ordered AuCl0.5Br0.5 [#166]; LDA; volume 20.3 Å³/atom
Li2AgSb [#63], +1.6% biaxial strain parallel to (001); PBE; volume 21.2 Å³/atom [expt.: unstrained Li2AgSb (F-43m): volume = 17.83 Å³/atom (diffraction)]
Fe4Co2PtNi [Amm2], -3.6% uniaxial strain along [100]; EAM (force field) (remark: doubtful: it relaxed to a cell whose proportions differ from the given one's by over 8%); volume 11.4 Å³/atom
TaTi3Zn2Si2 [Fmm2]; PBEsol; volume 14.6 Å³/atom
Nb3Sb [Pm-3n]; PBE; volume 18.5 Å³/atom [expt.: volume = 18.24 Å³/atom (diffraction)]
PdMg4 [Ccce]; PBEsol; volume 21.8 Å³/atom
TiNb2TaSi4 [#25], uniaxial [100] strain of +2%; PBEsol; volume 15.3 Å³/atom
ordered Si2.5Ge0.5C2 [#160]; rev-vdW-DF2; volume 12.6 Å³/atom
TlAlPAs [#160]; PET-OMAD-S (machine-learned potential); volume 24.9 Å³/atom
GeSi2 [#156], uniaxial [0001] strain of -1%; PBEsol; volume 20.7 Å³/atom
Ga8Te3Se3S2 [#6]; PET-MAD-S 1.6+D3(BJ) (machine-learned potential); volume 25.9 Å³/atom
Si2GeO6 [#5]; MACE-MPA-0 (machine-learned potential); volume 13.6 Å³/atom